formula & symmetry & case & functional & calculated Eg [eV] & observed \\
\hline
AgCuBi₂O₂Se₂ & P4̄m2 & - & r²SCAN & 0.64 & - \\
Nb₃NiO₈ & Cm & in the V₃NiO₈ lattice & r²SCAN & 0.00 & - \\
V₄Cr & R3̄m & - & AM05 & 0.00 & - \\
WMoO6 & R3m & -1.5% biaxial strain in the (0001) plane & GGA-PBEsol & 1.88 & - \\
In₅GaTe₈ & I4̄ & under 0.5 GPa pressure & LDA & 0.00 & - \\
BaMnOsO₆ & P312 & (0001) biaxial strain, ε∥ = -4.5%, ε⊥ = 0 & GGA-PBEsol & 0.00 & - \\
C₂₂H₁₂S₄ & P1̄ & under 3 GPa pressure & HSE06+D3 & 2.10 & - \\
tetragonal ZrO₂ & - & +1.5% shear, axes [100] and [001] & rSCAN & 4.58 & unstrained ZrO2 (tetragonal, P42/nmc): band gap = 5.8 eV \\
In₆BSb₇ & R3 & - & GW (G0W0@r2SCAN) & 0.38 & - \\
SnSSe & Pmn21 & - & rev-vdW-DF2 & 0.48 & SnSSe (alloy, P-3m1): band gap = 1.59 eV (nanostructure, diffuse reflectance) \\
Mg₇Se₆Te & R3m & - & mBEEF & 2.52 & - \\
Bi4As2Se3 & P-3m1 & - & r2SCANh & 0.93 & - \\
AmBi & R3̄m & - & HSE & 0.00 & - \\
In₃Ga₂P₂As₃ & Cm & - & HSE & 1.10 & - \\
CuPS3 & P-1 & - & GGA-PBEsol & 0.00 & CuPS3 (P42/mnm): band gap = 2.2 eV (298 K, UV-vis diffuse reflectance) \\
SeO₂ & Pmc2₁ & biaxially strained by -2% in the (010) plane & DSH & 6.61 & - \\